First-principles data

formula & symmetry & method & result & lab value \\
\hline
GaInO$_3$ & No. 161 & PBEsol & ρ 7.002 g/cm³; mean distance to the closest neighbouring atom 1.978 Å; lattice parameter a 5.262 Å; lattice constant c 13.80 Å; mean bond length at the In site for 6-fold coordination 2.182 Å & - \\
N$_3$Nb$_2$Ta$_3$Zr & No. 8 & r2SCAN & ρ 11.58 g/cm³; mean distance to the closest neighbouring atom 2.155 Å; lattice parameter a 5.344 Å; unit cell dimension b 9.273 Å; lattice constant c 4.990 Å; interaxial angle β in the conventional cell 90.48 deg & - \\
AgCd & No. 123 & r2SCAN & ρ 9.752 g/cm³; mean distance to the closest neighbouring atom 2.918 Å; mean bond length at the Cd site for 12-fold coordination 3.001 Å; mean bond length at the Ag site for 12-fold coordination 3.001 Å & - \\
HfO$_8$Sn$_3$ & No. 111 & PBE & ρ 7.819 g/cm³; mean distance to the closest neighbouring atom 2.044 Å; lattice parameter a 5.090 Å; lattice constant c 5.431 Å; mean bond length at the Sn site for 4-fold coordination 2.047 Å & - \\
GeSi$_2$Sn & No. 156 & PBEsol & ρ 4.261 g/cm³; mean distance to the closest neighbouring atom 2.461 Å; lattice parameter a 4.066 Å; lattice constant c 6.736 Å; mean bond length at the Si site for 4-fold coordination 2.504 Å; mean bond length at the Ge site for 4-fold coordination 2.455 Å & - \\
C$_3$Hf$_2$N$_3$NbZr$_3$ & No. 157 & PBE & ρ 9.094 g/cm³; mean distance to the closest neighbouring atom 2.266 Å; lattice parameter a 5.538 Å; lattice constant c 5.511 Å; mean bond length at the Hf site for 6-fold coordination 2.298 Å; mean bond length at the Nb site for 6-fold coordination 2.267 Å & - \\
ZnSiO3 & Ibam & PBEsol & ρ 3.339 g/cm³; mean distance to the closest neighbouring atom 1.691 Å; lattice parameter a 9.376 Å; unit cell dimension b 10.92 Å; lattice constant c 5.496 Å; mean bond length at the Zn site for 6-fold coordination 2.209 Å & ZnSiO3 (ilmenite, R-3): density 5.253 g/cm³ (X-ray density, powder X-ray diffraction) \\
AlGa$_2$N$_2$Sb & No. 8 & PBE & ρ 4.834 g/cm³; mean distance to the closest neighbouring atom 2.048 Å; lattice parameter a 15.71 Å; unit cell dimension b 3.273 Å; lattice constant c 8.572 Å; interaxial angle β in the conventional cell 99.63 deg & - \\
Li2Zn2AsP & P-4m2 & LDA & ρ 4.494 g/cm³; mean distance to the closest neighbouring atom 2.452 Å; mean bond length at the P site for 8-fold coordination 2.447 Å; mean bond length at the As site for 8-fold coordination 2.489 Å & - \\
Hg$_4$SSe$_3$ & No. 215 & PBEsol & ρ 7.938 g/cm³; mean distance to the closest neighbouring atom 2.597 Å; lattice parameter a 6.074 Å; mean bond length at the S site for 4-fold coordination 2.564 Å; mean bond length at the Se site for 4-fold coordination 2.653 Å & - \\
Ge$_2$SeTe & No. 6 & PBEsol & ρ 6.005 g/cm³; mean distance to the closest neighbouring atom 2.681 Å; mean bond length at the Te site for 6-fold coordination 2.913 Å; mean bond length at the Se site for 6-fold coordination 2.906 Å & - \\
Br$_6$CsKPb$_2$ & No. 38 & PBEsol & ρ 4.615 g/cm³; mean distance to the closest neighbouring atom 3.084 Å; lattice parameter a 5.898 Å; unit cell dimension b 11.39 Å; lattice constant c 11.42 Å; mean bond length at the Cs site for 8-fold coordination 3.818 Å & - \\
C$_8$NbSi$_4$Ta$_3$ & No. 119 & PBEsol & ρ 7.157 g/cm³; mean distance to the closest neighbouring atom 1.961 Å; lattice parameter a 6.405 Å; lattice constant c 9.550 Å; mean bond length at the Nb site for 4-fold coordination 2.078 Å; mean bond length at the Ta site for 4-fold coordination 2.073 Å & - \\
Ag$_2$BiCs$_3$KSb & No. 6 & PBE & ρ 4.774 g/cm³; mean distance to the closest neighbouring atom 3.307 Å; lattice parameter a 6.975 Å; unit cell dimension b 6.862 Å; lattice constant c 7.477 Å; interaxial angle β in the conventional cell 106.9 deg & - \\
C$_4$CsK$_3$Pt$_2$ & No. 156 & PBE & ρ 4.362 g/cm³; mean distance to the closest neighbouring atom 2.166 Å; lattice parameter a 5.372 Å; lattice constant c 10.49 Å; mean bond length at the Cs site for 15-fold coordination 3.668 Å; mean bond length at the K site for 15-fold coordination 3.657 Å & - \\
Al$_3$In$_3$N$_8$Y$_2$ & No. 166 & PBEsol & ρ 6.506 g/cm³; mean distance to the closest neighbouring atom 2.214 Å; lattice parameter a 3.195 Å; lattice constant c 61.95 Å; mean bond length at the In site for 6-fold coordination 2.316 Å; mean bond length at the Al site for 6-fold coordination 2.145 Å & - \\
C$_2$O$_6$Si & No. 21 & PBEsol & ρ 2.785 g/cm³; mean distance to the closest neighbouring atom 1.397 Å; lattice parameter a 4.359 Å; unit cell dimension b 8.118 Å; lattice constant c 4.990 Å; mean bond length at the C site for 4-fold coordination 1.385 Å & - \\
Cu$_3$In$_2$O$_6$Y & No. 12 & PBEsol & ρ 5.905 g/cm³; mean distance to the closest neighbouring atom 1.917 Å; lattice parameter a 5.852 Å; unit cell dimension b 10.13 Å; lattice constant c 6.064 Å; interaxial angle β in the conventional cell 108.8 deg & - \\
MoO$_3$ & No. 191 & PBEsol & ρ 4.019 g/cm³; mean distance to the closest neighbouring atom 1.895 Å; lattice parameter a 7.375 Å; lattice constant c 3.789 Å; mean bond length at the Mo site for 6-fold coordination 1.896 Å & MoO3 (Pnma): density 4.69 g/cm³ (298 K) \\
Ba2Mg4PbSb3 & P-4m2 & PBEsol & ρ 5.317 g/cm³; mean distance to the closest neighbouring atom 3.031 Å; lattice parameter a 5.187 Å; lattice constant c 10.96 Å; mean bond length at the Pb site for 4-fold coordination 2.900 Å; mean bond length at the Sb site for 4-fold coordination 2.902 Å & - \\
AsBi$_3$Sb$_4$Se$_6$Te$_6$ & No. 6 & PBE+D3(BJ) & ρ 6.947 g/cm³; mean distance to the closest neighbouring atom 2.920 Å; lattice parameter a 7.222 Å; unit cell dimension b 4.160 Å; lattice constant c 19.47 Å; interaxial angle β in the conventional cell 97.09 deg & - \\
ZrGeSi4N8 & Pm & PBE & ρ 3.831 g/cm³; mean distance to the closest neighbouring atom 1.772 Å; lattice parameter a 7.922 Å; unit cell dimension b 3.030 Å; lattice constant c 7.957 Å; interaxial angle β in the conventional cell 118.2 deg & - \\
Y2TiNiO6 & P21/c & PBE & ρ 5.537 g/cm³; mean distance to the closest neighbouring atom 2.035 Å; lattice parameter a 5.296 Å; unit cell dimension b 5.642 Å; lattice constant c 9.220 Å; interaxial angle β in the conventional cell 124.1 deg & a = 5.267, b = 5.602 Å (293 K, synchrotron powder XRD, on the paper's own axes) \\
BaCa$_2$O$_{12}$SrTi$_4$ & No. 139 & PBE & ρ 4.705 g/cm³; mean distance to the closest neighbouring atom 2.108 Å; lattice parameter a 5.562 Å; lattice constant c 15.71 Å; mean bond length at the Ba site for 12-fold coordination 2.825 Å; mean bond length at the Sr site for 12-fold coordination 2.805 Å & - \\
Br$_3$INa$_4$O$_{12}$ & No. 146 & PBEsol & ρ 3.578 g/cm³; mean distance to the closest neighbouring atom 1.851 Å; lattice parameter a 9.514 Å; lattice constant c 11.55 Å; mean bond length at the Br site for 3-fold coordination 1.684 Å; mean bond length at the I site for 3-fold coordination 1.824 Å & - \\
AlAsBiGa & No. 24 & PBEsol & ρ 5.851 g/cm³; mean distance to the closest neighbouring atom 2.541 Å; lattice parameter a 6.014 Å; unit cell dimension b 6.023 Å; lattice constant c 11.93 Å; mean bond length at the Bi site for 4-fold coordination 2.722 Å & - \\
Al$_5$InN$_8$Y$_2$ & No. 166 & PBEsol & ρ 5.429 g/cm³; mean distance to the closest neighbouring atom 2.139 Å; lattice parameter a 3.083 Å; lattice constant c 60.15 Å; mean bond length at the In site for 6-fold coordination 2.293 Å; mean bond length at the Al site for 6-fold coordination 2.106 Å & - \\
O$_4$SnZn$_3$ & No. 8 & r2SCAN & ρ 5.927 g/cm³; mean distance to the closest neighbouring atom 1.988 Å; lattice parameter a 22.55 Å; unit cell dimension b 3.276 Å; lattice constant c 5.818 Å; interaxial angle β in the conventional cell 99.01 deg & - \\
Zn6P3IBr2 & P31m & r2SCAN & ρ 4.303 g/cm³; mean distance to the closest neighbouring atom 2.375 Å; lattice parameter a 6.932 Å; lattice constant c 7.159 Å; mean bond length at the I site for 3-fold coordination 2.792 Å; mean bond length at the Br site for 3-fold coordination 2.635 Å & - \\
AgCl$_6$InK$_2$ & No. 225 & PBEsol & ρ 3.155 g/cm³; mean distance to the closest neighbouring atom 2.748 Å; lattice parameter a 10.26 Å; mean bond length at the K site for 12-fold coordination 3.629 Å & - \\
Ga4Te2SeS & Cm & r2SCAN+D3(BJ) & ρ 4.997 g/cm³; mean distance to the closest neighbouring atom 2.456 Å; lattice parameter a 16.60 Å; unit cell dimension b 3.889 Å; lattice constant c 6.662 Å; interaxial angle β in the conventional cell 94.45 deg & - \\
InSn & No. 123 & PBE & ρ 6.981 g/cm³; mean distance to the closest neighbouring atom 3.311 Å; mean bond length at the In site for 12-fold coordination 3.404 Å; mean bond length at the Sn site for 12-fold coordination 3.404 Å & - \\